Q: What does DFT-PBEsol give for manganese carbide (Mn2C) (No. 58)?
A: The shear modulus is 109 GPa and the Young's modulus is 282 GPa.

Task: estimate the DFT-HSE06 result for barium aluminum iridium oxide (Ba3Al2Ir2O12) (No. 224).
Answer: calculated least direct gap 1.24 eV

Q: What does DFT-r2SCAN give for B1 Mn6 Si2 (No. 189)?
A: The net magnetic moment is 2.0 μB/atom.

Q: What does DFT-HSE06 give for YCuOSe (P4/nmm)?
A: The calculated least direct gap is 2.43 eV.
When it is measured, the optical gap is 2.58 eV (polycrystal, bulk sample).

Task: estimate the PET-MAD, harmonic, on a structure that the potential relaxed and DFT didn't result for indium tin oxide (In2SnO4) (No. 14).
Answer: lowest optical phonon at Γ (negative if imaginary) by a learned potential 19 cm⁻¹, highest phonon at Γ without the LO shift by a learned potential 618 cm⁻¹, lowest phonon among the waves that double the cell (negative if imaginary) by a learned potential 8 cm⁻¹, most imaginary phonon (negative, or 0 if there is none) by a learned potential 0 cm⁻¹, top of the phonon spectrum by a learned potential 640 cm⁻¹ and mean phonon frequency by a learned potential 306 cm⁻¹

Task: estimate the r2SCAN+U result for chromium titanium oxide (CrTi2O6) (No. 113).
Answer: density 4.44 g/cm³, energy above competing phases 39 meV/atom and states at Fermi level 0.06 per eV per atom

Q: What does DFT-r2SCAN give for ScZn2Ga intermetallic (No. 156)?
A: The net magnetic moment is 0.0 μB/atom.

Q: What does DFT-r2SCAN give for titanium dioxide (No. 15)?
A: The density is 3.15 g/cm³, the energy above competing phases is 104 meV/atom and the cohesive energy is 6.68 eV/atom.
When TiO2 (phase not stated) is measured, the density is 4.26 g/cm³ and the cohesive energy is 6.59 eV per atom (atomization enthalpy at 298 K, from measured heats, thermochemical cycle).

Q: What does DFT-r2SCAN give for yttrium gold fluoride (YAuF6) (No. 5)?
A: The density is 6.06 g/cm³, the energy above competing phases is 19 meV/atom and the cohesive energy is 4.41 eV/atom.

Task: estimate the spin-polarised G0W0 from HSE06 result for Cu2ZnMn(AsO4)2 (P1).
Answer: margin from the conduction edge up to the lowest empty d level by G0W0 from HSE06 3.67 eV

Task: estimate the DFT-r2SCAN result for SrCrN2 (I-42d).
Answer: bulk modulus 115 GPa

Task: estimate the r2SCAN+rVV10 result for RbBaBi6 (Fm-3m).
Answer: shear modulus 17 GPa and Young's modulus 44 GPa

Task: estimate the r2SCAN+rVV10 result for Os1 Sb1 Se1 (No. 4).
Answer: calculated least direct gap 1.37 eV

Task: estimate the DFT-HSE06 result for antifluorite beryllium carbide.
Answer: calculated least direct gap 5.14 eV

Task: estimate the r2SCAN+rVV10 result for a (110) slab of thallium silver mercury telluride (TlAgHg2Te4) (No. 121).
Answer: surface energy 0.3 J/m2

Task: estimate the r2SCAN+rVV10 result for ruthenium tungsten oxide (RuWO5) (No. 2).
Answer: formation energy -1.8 eV/atom

Q: What does DFT-r2SCAN give for Ba4TiIr2O12 (R-3m)?
A: The largest atomic moment is 0.97 μB, the magnetisation is 0.00 T and the lead of parallel spins over the best other order is -50 meV per magnetic atom.

Task: estimate the DFT-r2SCAN result for CoScTe (F-43m).
Answer: formation energy -0.8 eV/atom

Q: What does DFT-PBEsol give for CrTh2N3 (Immm)?
A: The formation energy is -1.5 eV/atom.

Task: estimate the DFT-r2SCAN result for ZnSiN2 (I-42d).
Answer: density 4.93 g/cm³, energy above competing phases 7 meV/atom and cohesive energy 4.89 eV/atom

Task: estimate the DFT-r2SCAN result for rock-salt CrN (Fm-3m).
Answer: largest atomic moment 2.33 μB, magnetisation 0.00 T and lead of parallel spins over the best other order -249 meV per magnetic atom
Measurements on it find an ordered moment of 2.4 μB (for Cr, in the orthorhombic phase below the Néel point, by neutron diffraction).

Q: What does DFT-r2SCAN give for zirconium silver silicide (ZrAg3Si) (No. 83)?
A: The density is 7.95 g/cm³, the energy above competing phases is 315 meV/atom, the cohesive energy is 3.87 eV/atom and the states at Fermi level is 0.22 per eV per atom.

Task: estimate the r2SCAN+rVV10 result for tin bismuth fluoride (Sn2BiF) (No. 11).
Answer: density 7.14 g/cm³, energy above competing phases 66 meV/atom, cohesive energy 3.44 eV/atom and states at Fermi level 0.00 per eV per atom

Task: estimate the DFT-r2SCAN result for Ba4CaGe (P4/nmm).
Answer: formation energy -0.3 eV/atom

Task: estimate the DFT-r2SCAN result for platinum germanide (PtGe3) (No. 164).
Answer: net magnetic moment 0.0 μB/atom

Task: estimate the DFT-r2SCAN result for yttrium boride (Y3B) (No. 166) (remark: the magnetic order is undecided).
Answer: net magnetic moment 0.1 μB/atom

Task: estimate the DFT-r2SCAN result for strontium niobium oxide (SrNb2O5) (No. 65).
Answer: density 5.92 g/cm³, energy above competing phases 30 meV/atom, cohesive energy 6.60 eV/atom and states at Fermi level 0.20 per eV per atom

Q: What does r2SCAN+rVV10 give for C1 Cl6 Ho1 (No. 176)?
A: The formation energy is -1.3 eV/atom.

Q: What does DFT-r2SCAN give for beryllium mercury zinc phosphide (Be4HgZnP4) (No. 115)?
A: The net magnetic moment is 0.0 μB/atom.

Task: estimate the DFT-PBEsol result for cobalt nickel boride (CoNi2B) (No. 62).
Answer: bulk modulus 258 GPa

Q: What does DFT-r2SCAN give for barium zirconium silicide (BaZr4Si2) (No. 136) (remark: the magnetic order is undecided)?
A: The net magnetic moment is 0.0 μB/atom.

Q: What does r2SCAN+rVV10 give for Ag2 Ba4 Bi2 Pb1 Te6 (No. 166)?
A: The formation energy is -1.2 eV/atom.